First-principles data

* trigonal TiSiC2 (P3m1, No. 156), +3.6% biaxial strain in (0001), no Poisson relaxation: GGA-PBE static relative permittivity 19.7
* trigonal CsRbSnF6 (P-3m1, No. 164), ordered P-3m1 structure with 0% unlike-atom pairs: SevenNet-l3i5+D3(BJ) (machine-learned potential) volume 18.6 Å^3/atom
* zinc-blende ZnS (F-43m, No. 216), biaxial ε∥ = -1%, (111) plane: GGA-PBEsol E_strain 2.046 meV atom⁻¹, average in-plane stress (tensile positive) -1.642 GPa
* monoclinic Cu2GeO2 (C2/c, No. 15): GGA-PBE average electron effective mass 0.48 m₀
* BaBrI, sheet: PBE+D3(BJ) (remark: doubtful) VBM depth below vacuum 7.13 eV
* monoclinic In6AlN2As5 (Cm, No. 8): GGA-PBEsol volume 23.1 Å^3/atom
* MnFe2CoPt8 (Pmm2): WC DOS within ~0.4 eV of EF 0.826 states/eV per atom, DOS spin polarization near EF -19.06 %, maximum local spin moment 3.699 Bohr magnetons
* VSnS2Se2 (P3m1), -1.6% biaxial strain in the (0001) plane: DFT-LDA DOS within ~0.2 eV of EF 0.389 states/eV per atom, DOS spin polarization near EF 40.17 %, maximum local spin moment 0.991 Bohr magnetons, E_strain 4.056 meV atom⁻¹, average in-plane stress (tensile positive) -2.167 GPa
* monoclinic Zr5C3Si2 (C2/m, No. 12), pressure: 3 GPa: r²SCAN volume 15.4 Å^3/atom
* orthorhombic Cs2Au2Br5Cl (Fmm2, No. 42), biaxial ε∥ = -3%, (001) plane: GGA-PBE E_strain 5.435 meV atom⁻¹, average in-plane stress (tensile positive) -0.832 GPa
* NiPt (R-3m): DFT-LDA DOS within ~0.2 eV of EF 1.625 states/eV per atom, average electron speed at the Fermi level 3.196 10⁵ m/s, DOS spin polarization near EF -55.25 %, maximum local spin moment 0.705 Bohr magnetons [lab value: Ni0.5Pt0.5 (alloy, Fm-3m): ordered moment = 0.28 μB (for Ni, magnetic diffuse neutron scattering)]
* rhombohedral CoNi2Cu2 (R3m, No. 160): r²SCAN magnetization M 0.58 Bohr magnetons per atom
* orthorhombic HfZrTiN3 (Imm2, No. 44): GGA-PBE cell length a 3.169 Å, unit-cell edge length b 4.480 Å, lattice constant c 9.497 Å, ρ 8.857 g/cc, mean NN distance 2.212 Å
* cubic LaO (lanthanum monoxide) (Fm-3m, No. 225), lattice parameters set to SmO values: r²SCAN DOS within ~0.2 eV of EF 0.430 states/eV per atom, average electron speed at the Fermi level 7.948 10⁵ m/s
* trigonal CdZnS2 (P3m1, No. 156), +1% uniaxial deformation along [0001]: Stillinger-Weber (force field) volume 22.3 Å^3/atom
* monoclinic Ba2BiVO6 (Pm, No. 6): GGA-PBEsol average Bi-site bond length (4 nearest neighbors) 2.116 Å
* orthorhombic YNiSn (Pnma, No. 62): GGA-PBE maximum local spin moment 0.000 Bohr magnetons
* cubic AlCNi3 (Pm-3m, No. 221), biaxial ε∥ = -0.75%, (001) plane: DFT-LDA DOS within ~0.2 eV of EF 0.384 states/eV per atom, E_strain 1.760 meV atom⁻¹, average in-plane stress (tensile positive) -4.016 GPa
* trigonal InAlAsSb (P3m1, No. 156), -3% strain along [11-20], no Poisson relaxation: DFT-LDA mean NN distance 2.562 Å, shortest bond length from As to its first coordination sphere 2.508 Å, longest center-to-vertex distance in the As coordination polyhedron 2.599 Å
* tetragonal TaVS5 (I4mm, No. 107): PET-OMAD-S (machine-learned potential) (remark: without LO-TO splitting) top zone-centre optical mode 512 1/cm
* monoclinic CSi7 (Pm, No. 6): WC (remark: doubtful: it includes the strain energy of another functional's geometry) enthalpy of formation 0.16 eV per atom
* cubic Cs2SnBr6 (cesium hexabromostannate) (Fm-3m, No. 225), lattice parameters set to Cs2SnI6 values: HSEsol calculated minimum direct energy gap 2.781 eV
* tetragonal Ba5Cl2Br8 (P4/n, No. 85): GGA-PBEsol enthalpy of formation -2.45 eV per atom
* rhombohedral SnGeSTe (R3m, No. 160), biaxial ε∥ = -1.2%, (0001) plane: rev-vdW-DF2 E_strain 1.883 meV atom⁻¹, average in-plane stress (tensile positive) -0.934 GPa